When Al2SbP in I-42d is calculated with strained cells' levels (r²SCAN, without spin-orbit coupling), the electron deformation potential is 2.7 eV. We ran PBEsol on half-Heusler TiPdSn in F-43m (temperature: 300) and found that its largest eigenvalue of the κ_l tensor at 300 K (Peierls–Boltzmann equation, DFT-PBEsol) is 15.87 W m-1 K-1, its κ_l,avg (300 K, isotopically pure, BTE, PBEsol) is 16.55 W m-1 K-1, its 4ph share of the total scattering rate of heat-carrying phonons in a PBEsol phonon BTE calculation at 300 K is 5.1 %, its MFP above which phonons contribute half of κ_L at 300 K from the Boltzmann transport equation with PBEsol is 98.4 nm, its κ_L along a at 300 K (PBEsol, phonon BTE) is 15.87 W m-1 K-1 and its lattice thermal conductivity along the b axis at 300 K from the Boltzmann transport equation with PBEsol is 15.87 W m-1 K-1. When CoTa2O6 in P42/mnm is calculated with Boltzmann equation in the hybrid HSE06 (remark: without scattering by spins), the ratio of maximum to minimum directional lattice thermal conductivity at 300 K from the Boltzmann transport equation with HSE06 is 1.12, the HSE06-BTE phonon thermal conductivity at 300 K, minimised over all directions is 5.90 W m-1 K-1 and the orientation-averaged phonon thermal conductivity at 300 K calculated with the HSE06 hybrid functional is 6.37 W m-1 K-1. When Fe3CrV4O16 in C2 is calculated with HSE06, on the structure from r²SCAN+U, the ε_∞ is 4.80. We ran r2SCAN on tetragonal CePdGa6 in #123 (remark: the magnetic order is undecided) and found that its maximum atomic magnetic moment μ_max is 1.01 μ_B, its magnetisation μ_0M is 0.08 T, its absolute spin polarisation at the Fermi level is 9 % and its energy gain of the FM state over the most stable alternative spin configuration is 2 meV per magnetic atom. As measured, CePdGa6 (P4/mmm) has a saturation moment per atom of 0.1375 μB (layered tetragonal, single crystal, in a saturating field, 2 K, SQUID magnetization). We ran B3LYP on BaZnO2 in P3121 and found that its static k value is 14. We ran r2SCAN on orthorhombic La6Pt4Bi in #63 (remark: the magnetic order is undecided) and found that its maximum atomic magnetic moment μ_max is 0.08 μ_B, its magnetisation μ_0M is 0.02 T and its absolute spin polarisation at the Fermi level is 1 %. We ran r2SCAN on the hexagonal TbMn6Sn4Ge2(10-11) surface in #191 and found that its work function φ is 4.4 eV. When monoclinic HgIn2Te2 in #11 is calculated with Eliashberg theory (on r²SCAN's linear response, with PBEsol's spin-orbit correction), the Sommerfeld coefficient γ (r2SCAN, SOC-corrected where applicable) is 8.49 mJ/(mol K²), the T_c (anisotropic Eliashberg, r2SCAN, any SOC correction included) is 3.3 K, the electron-phonon coupling parameter λ_el-ph is 1.00, the isotropic Eliashberg T_c (r2SCAN, SOC-corrected where applicable) is 3.2 K, the r2SCAN Fermi-surface spread of the superconducting gap Δ_k, including any spin-orbit correction is 28 % and the r2SCAN London penetration depth λ_L in the clean limit, including any SOC correction is 69 nm. We ran r²SCAN+rVV10 on monoclinic Fe5B2 in #15 and found that its formation energy per atom is -0.2 eV per atom. When rhombohedral Sc2CO in #166 is calculated with r2SCAN, the mean atomic volume is 12 Å³/atom. When spinel CdIn2O4 in Fd-3m is calculated with PBEsol, with the gap widened to HSE06's, the electronic dielectric constant with a scissor shift to the HSE06 band gap is 4.2 and the static dielectric constant ε_0 with a scissor correction to the HSE06 gap is 10.6. We ran HSE06 on rhombohedral Sn5Te4S in #160 (remark: without spin-orbit coupling) and found that its calculated bandgap is 0.2 eV. When RhPBr2 in P3m1 is calculated with HSE06+D3, the calculated bandgap is 2.0 eV. We ran r²SCAN+U with independent particles and r²SCAN+U's gap, where absorption reaches 1 per μm on alpha-manganese(II) molybdate and found that its photon energy at which the absorption coefficient reaches 1 μm⁻¹ is 2.80 eV. We ran Boltzmann equation in PET-MAD, on a structure that the potential relaxed and DFT didn't on Sr7Pb3N2 in Pmna (temperature: 300) (remark: without scattering by electrons; metallic, and in good metals electrons carry most of the heat; the lattice part leaves out scattering by electrons, so may be too high) and found that its b-axis lattice thermal conductivity at 300 K (machine-learned interatomic potential, phonon BTE) is 0.90 W m-1 K-1 and its lattice thermal conductivity along [001] at 300 K obtained by solving the BTE with MLIP force constants is 1.09 W m-1 K-1. We ran r²SCAN+rVV10 on monoclinic Ca2Ni3O8 in #12 and found that its calculated bandgap is 1.0 eV. When orthorhombic Cs2NaNbSe4 in #70 is calculated with r²SCAN+rVV10, the calculated Kane parameter E_p for the transition across the lowest direct bandgap is 0.01 eV. When Sr4Ti3O10 in I4/mmm is calculated with r²SCANh, the total magnetic moment per atom is 0.0 μB/atom. When Na3OBr in Pm-3m is calculated with r2SCAN, the incompressibility is 36 GPa. As measured, it has a bulk modulus of 58.6 GPa (cubic). We ran r2SCAN on tetragonal KIr4O8 in #87 (remark: the magnetic order is undecided) and found that its maximum atomic magnetic moment μ_max is 0.34 μ_B, its magnetisation μ_0M is 0.22 T, its absolute spin polarisation at the Fermi level is 72 % and its energy gain of the FM state over the most stable alternative spin configuration is 1 meV per magnetic atom. When orthorhombic antimony selenide iodide (SbSeI) in #62 is calculated with HSE06+D3, the calculated smallest valence-to-conduction band separation at the same k-point is 2.03 eV, the mass density is 6.15 g cm⁻³ and the ΔE vs. competing phases is -47 meV per atom. As measured, it has a density of 5.88 g/cm³ (298 K, X-ray). When the rhombohedral Y3Rh4Hg(01-18) surface in #166 is calculated with PBEsol, the E_surf is 1.5 J/m^2. When cubic Mg3HgO4 in #221 is calculated with r²SCAN+rVV10, the mass density is 6.34 g cm⁻³, the ΔE vs. competing phases is 270 meV per atom, the atomisation energy per atom is 4.31 eV per atom and the density of states at the Fermi level is 0.06 per eV per atom.